Calculated properties

rev-vdW-DF2 predicts that Na2Mg(CO3)2 (space group R-3) has a formation enthalpy of -2.0 eV atom⁻¹.

r²SCAN gives tetragonal Ti$_{3}$Mn$_{2}$Cd intermetallic (space group P4/mmm, #123) a formation enthalpy of -0.1 eV atom⁻¹.

r²SCAN predicts that monoclinic Ho$_{3}$Tm$_{2}$S$_{6}$ (holmium thulium sulfide) (space group C2/m, #12) has a formation enthalpy of -2.4 eV atom⁻¹.

r²SCAN predicts that orthorhombic AcNiZn$_{2}$ intermetallic (space group Pnma, #62) has a formation enthalpy of -0.3 eV atom⁻¹.

r2SCAN+rVV10 gives tetragonal Y$_{5}$GaTe$_{4}$ (yttrium gallium telluride) (space group I4/m, #87) a formation enthalpy of -1.5 eV atom⁻¹.

r²SCAN predicts that trigonal ScTi$_{2}$N$_{3}$ (scandium titanium nitride) (space group P$\bar{3}$m1, #164) has a formation enthalpy of -2.0 eV atom⁻¹.

r²SCAN gives TiW3 (space group Immm) a formation enthalpy of -0.1 eV atom⁻¹.

HSEsol predicts that orthorhombic Tl$_{3}$AsSe$_{4}$ (space group Pnma, #62) has a formation enthalpy of -0.3 eV atom⁻¹.

r²SCAN gives hexagonal BaCuAs (barium copper arsenide) (space group P6$_{3}$/mmc, #194) a formation enthalpy of -0.9 eV atom⁻¹.

r²SCAN gives orthorhombic Ca$_{2}$BN$_{2}$F (space group Pnma, #62) a formation enthalpy of -2.1 eV atom⁻¹.

r²SCAN predicts that tetragonal Cu$_{3}$Sr$_{2}$O$_{4}$Cl$_{2}$ (space group I4/mmm, #139) has a formation enthalpy of -1.8 eV atom⁻¹.

r2SCAN+rVV10 predicts that monoclinic NaGe$_{3}$SbTe$_{5}$ (space group Cm, #8) has a formation enthalpy of -0.2 eV atom⁻¹.

Experimentally, CrSb (P63/mmc) has a formation enthalpy of -6 kJ/mol (give or take 0.028, at 298 K, by direct synthesis calorimetry). r²SCAN gives NiAs-type chromium antimonide a formation enthalpy of -0.1 eV atom⁻¹.

r²SCAN gives Al6Ge5 (space group R-3c) a formation enthalpy of 0.0 eV atom⁻¹.

r²SCAN predicts that rhombohedral TiVN$_{2}$ (titanium vanadium nitride) (space group R$\bar{3}$m, #166) has a formation enthalpy of -1.6 eV atom⁻¹.

r2SCAN+rVV10 predicts that orthorhombic Ag$_{2}$BaSiSe$_{4}$ (space group I222, #23) has a formation enthalpy of -0.9 eV atom⁻¹.